We ran r²SCAN+D3(BJ) on a neutral Ta-on-Zr antisite in ZrTaS₂Te₂ (P3m1) (24-atom cell) and found that its electronic density of states near the Fermi level (within about 0.4 eV) is 0.507 states/eV per atom.
We ran DFT-HSE06 on the (1 0 0) facet of Au₂Cu₂SnSb (I4mm) (6.2 Å film) and found that its theoretical E_g is 0.00 eV.
We ran DFT-PBEsol on a neutral vanadium-on-Ti antisite (site 1 of 2) in Ti₃VN₄ (Cmmm) (32-atom cell, from the pure elements) and found that its E_f is 1.57 eV.
We ran DFT-HSE06 on InSeO3F (P21/m) and found that its shortest interatomic distance is 1.669 Å.
When the (110) surface of PdNi2Sn4 (C2/m) (7.8 Å film) is calculated with r²SCAN+SOC, the electronic density of states near the Fermi level (within about 0.2 eV) is 0.582 states/eV per atom.
When the (0 1 0) facet of ScPb₂BiO₆ (P2₁/c) (5.8 Å film) is calculated with HISS+SOC, the theoretical E_g is 3.29 eV.
When the (1 1 0) facet of Co₄Pt₅Zn (P4/mmm) (3.8 Å film) is calculated with DFT-HSE06, the theoretical E_g is 0.00 eV.
We ran DFT-HSE06 on the (0 0 1) facet of K₂Ag₂GeS₄ (Fddd) (20.7 Å film) and found that its mean distance to the closest neighbouring atom is 2.499 Å, its film thickness (nucleus to nucleus) is 18.62 Å and its shortest interatomic distance is 2.221 Å.
We ran DFT-r2SCAN on Sb substituting for P in Nb5Si2P (Fmmm) (1 in 4) and found that its lattice parameter along the a axis is 9.322 Å, its cell parameter along the b axis is 9.324 Å, its c-axis length is 11.89 Å, its doped-site bond distance d_avg, averaged over the 10 nearest neighbours is 2.873 Å and its ΔV_atom/V_atom is 2.047 %.
We ran DFT-HSE06 on SrCuSeF (P4/nmm) and found that its theoretical E_g is 2.44 eV. When SrCuSeF (P4/nmm) is measured, the band gap is 2.8 eV (film, UV-vis-NIR optical transmission).
We ran DFT-r2SCAN on the (0 0 1) facet of SrRh₂As₂ (P2₁/c) (4.2 Å film) and found that its electronic density of states near the Fermi level (within about 0.2 eV) is 0.994 states/eV per atom.
When the (1 0 0) facet of HfPtZn (Cmcm) (8.6 Å film) is calculated with DFT-r2SCAN, the work function is 4.54 eV.